| formula | symmetry | functional | B_0 [GPa] | experimental value |
|---|---|---|---|---|
| LiSrCuGeSe4 | I-4, #82 | r2SCAN+rVV10 | 45 | - |
| Ni2PtO4 | Imma, #74 | r2SCAN+U | 172 | - |
| Ti2Ni9Si | R-3m, #166 | DFT-r2SCAN | 221 | - |
| SrCr2O4 | Pmmn | r2SCAN+U | 135 | - |
| Li2Ba4TiTcO6F6 | I4/mmm | r2SCAN+rVV10 | 114 | - |
| ilmenite-type CuVO3 | R-3 | r2SCAN+U+rVV10 | 157 | - |
| LiInPo2 | P-4m2, #115 | DFT-r2SCAN | 24 | - |
| WFe2Be | Fm-3m, #225 | DFT-r2SCAN | 162 | - |
| NbNiC | P4/mmm, #123 | DFT-PBEsol | 261 | - |
| Ni3InN | Pm-3m, #221 | DFT-r2SCAN | 203 | - |
| triniobium aluminide | P4/mmm, #123 | DFT-r2SCAN | 165 | Nb3Al (Pm-3n): bulk modulus = 177 GPa (powder) |
| cesium antimony bromide | P-3m1, #164 | r2SCAN+rVV10 | 16 | bulk modulus = 13.1 GPa (trigonal layered halide perovskite, powder, high-pressure synchrotron XRD) |